Computed values

Task: estimate the derived from HSE06 and from r2SCAN's bands fitted to HSE06's (with spin-orbit coupling) result for CdGeO3 perovskite (temperature: 300, bands: hse06, carriers: electrons, doping: 19).
Answer: bandgap calculated with spin–orbit coupling (SOC) 2.94 eV

Task: estimate the r2SCAN's bands with HSE06's correction to the gap (with spin-orbit coupling) result for SnGeS2 (P21/c) (temperature: 600, carriers: electrons, doping: 19).
Answer: bandgap calculated with spin–orbit coupling (SOC) 1.49 eV

Q: What does r2SCAN+U give for MnBiPbO4 (P2_1/c)?
A: The bandgap calculated with spin–orbit coupling (SOC) is 1.39 eV.

Task: estimate the derived from HSE06 and from r2SCAN's bands fitted to HSE06's (with spin-orbit coupling) result for ordered ZnIn1.5Ga0.5O4 (R-3m) (temperature: 300, bands: hse06, carriers: electrons, doping: 19).
Answer: bandgap calculated with spin–orbit coupling (SOC) 3.13 eV

Task: estimate the DFT-HSE06 result for Ta3Y2LaO12 (C2/c).
Answer: bandgap calculated with spin–orbit coupling (SOC) 5.72 eV

Task: estimate the r2SCAN's bands with HSE06's correction to the gap (with spin-orbit coupling) result for ZnCuLuAs2 (P3m1) (temperature: 900, carriers: electrons, doping: 19).
Answer: bandgap calculated with spin–orbit coupling (SOC) 0.47 eV

Q: What does DFT-HSE06 give for Rh6VO24P5 (Amm2)?
A: The bandgap calculated with spin–orbit coupling (SOC) is 2.45 eV.

Q: What does r2SCAN's bands with HSE06's correction to the gap (with spin-orbit coupling) give for ZnMgAsI (P-3m1) (temperature: 900, carriers: electrons, doping: 19)?
A: The bandgap calculated with spin–orbit coupling (SOC) is 1.46 eV.

Q: What does derived from HSE06 and from r2SCAN's bands fitted to HSE06's (with spin-orbit coupling) give for GaInZnO4 (Imma) (temperature: 300, bands: hse06, carriers: electrons, doping: 19)?
A: The bandgap calculated with spin–orbit coupling (SOC) is 3.38 eV.
Experimentally, GaInZnO4 (R-3m) has a band gap of 3.27 eV (powder, optical gap).

Q: What does DFT-HSE06 give for Ti2PdBa6O11 (Immm)?
A: The bandgap calculated with spin–orbit coupling (SOC) is 3.52 eV.

Task: estimate the HSEsol result for Sn8LiRb4TeI2Cl17 (P1).
Answer: bandgap calculated with spin–orbit coupling (SOC) 2.69 eV, crystallographic density Dx 3.61 g/cc and E_hull (compound itself excluded from the hull) 41 meV atom⁻¹

Q: What does r2SCANh give for Ga4Au3NaS8 (P1)?
A: The bandgap calculated with spin–orbit coupling (SOC) is 2.47 eV, the crystallographic density Dx is 5.22 g/cc and the E_hull (compound itself excluded from the hull) is 33 meV atom⁻¹.

Q: What does r2SCAN's bands with HSE06's correction to the gap (with spin-orbit coupling) give for HfCuTlSe3 (Cmcm) (temperature: 600, carriers: electrons, doping: 19)?
A: The bandgap calculated with spin–orbit coupling (SOC) is 1.21 eV.

Q: What does DFT-HSE06 give for Sn2Ga6GeSe9 (P31m)?
A: The bandgap calculated with spin–orbit coupling (SOC) is 1.41 eV.

Q: What does DFT-HSE06 give for Hf4Ni4YCsTe10 (Cm)?
A: The bandgap calculated with spin–orbit coupling (SOC) is 0.70 eV.

Q: What does r2SCAN+U give for AlIr5V6O24 (Imm2)?
A: The bandgap calculated with spin–orbit coupling (SOC) is 0.86 eV.

Q: What does DFT-HSE06 give for Ir5Ag3S9 (C2/m)?
A: The bandgap calculated with spin–orbit coupling (SOC) is 0.63 eV, the crystallographic density Dx is 8.18 g/cc and the E_hull (compound itself excluded from the hull) is 80 meV atom⁻¹.

Task: estimate the DFT-HSE06 result for GdAu3O6 (I41/a).
Answer: bandgap calculated with spin–orbit coupling (SOC) 2.94 eV, crystallographic density Dx 10.12 g/cc and E_hull (compound itself excluded from the hull) 31 meV atom⁻¹

Task: estimate the DFT-HSE06 result for VNbTe2Cl6O2F8 (Pm).
Answer: bandgap calculated with spin–orbit coupling (SOC) 4.20 eV

Q: What does DFT-HSE06 give for ordered Mg0.875Cd0.0625Zn0.0625O (P4/mmm)?
A: The bandgap calculated with spin–orbit coupling (SOC) is 4.55 eV, the crystallographic density Dx is 4.18 g/cc and the E_hull (compound itself excluded from the hull) is 38 meV atom⁻¹.

Q: What does DFT-HSE06 give for Ti3ScSrK3O10 (Pm)?
A: The bandgap calculated with spin–orbit coupling (SOC) is 4.98 eV.

Task: estimate the DFT-HSE06 result for CaTa3ON5 (P31).
Answer: bandgap calculated with spin–orbit coupling (SOC) 3.07 eV and E_hull (compound itself excluded from the hull) 73 meV atom⁻¹

Task: estimate the derived from HSE06 and from r2SCAN's bands fitted to HSE06's (with spin-orbit coupling) result for GaSiO2N (C2/m) (temperature: 300, bands: hse06, carriers: electrons, doping: 19).
Answer: bandgap calculated with spin–orbit coupling (SOC) 5.07 eV

Task: estimate the derived from HSE06 and from r2SCAN's bands fitted to HSE06's (with spin-orbit coupling) result for InGa4AlN6 (Pmm2) (temperature: 300, bands: hse06, carriers: holes, doping: 19).
Answer: bandgap calculated with spin–orbit coupling (SOC) 2.42 eV